Simulation summary

crystal & symmetry & case & experiment & theory & remark & result \\
\hline
Si–Si(O) dimer terminated by H$_{2}$N (left) and Cl (right) & - & - & - & DFT (PBE) & - & strain and steric energy 0.94 eV per dimer \\
titanium disulphide & P6$_{3}$mc & - & TiS2 (C2/m): volume 39.12 Å³/atom (diffraction) & r²SCAN+D4 & - & mean atomic volume 19.9 Å^3/atom \\
Na$_{2}$EuYb$_{2}$ & P-3m1 & - & - & r²SCAN+rVV10 & the magnetic order is undecided & net magnetization 0.00 Bohr magnetons per atom \\
Σ5(310) symmetric tilt grain boundary of Ir doped with Ta & - & - & - & PBE & - & E$_{seg}$ -0.630 eV per solute; solute embrittlement potency (EP) -0.572 eV per solute; segregation energy of the most weakly bound segregant -0.630 eV; GB expansion δz 1.02 Å \\
Hf$_{3}$Nb$_{3}$Sn$_{2}$ & R32 & - & - & DFT (r2SCAN) & - & heat of formation -0.21 eV atom⁻¹ \\
CaMgPd$_{6}$ & P4/mmm & - & - & DFT (r2SCAN) & - & heat of formation -0.49 eV atom⁻¹ \\
NdNiAl & Pnma & (101) surface & - & RPBE & - & DFT-RPBE adsorption energy E$_{ad}$ of molecularly adsorbed N$_{2}$ -0.69 eV \\
(dimethylamino)difluorosilane at 400 °C & - & - & - & PBE-D3 & - & transition-state (TS) energy for the reaction on oxide 0.16 eV; reaction energy on oxide -0.54 eV; log₁₀ of the oxide selectivity S$_{oxide}$ 2.92; log10 of the exposure required to coat the hole, in Pa·s 3.36; decimal logarithm of the fractional coverage on the more slowly coated surface -2.44 \\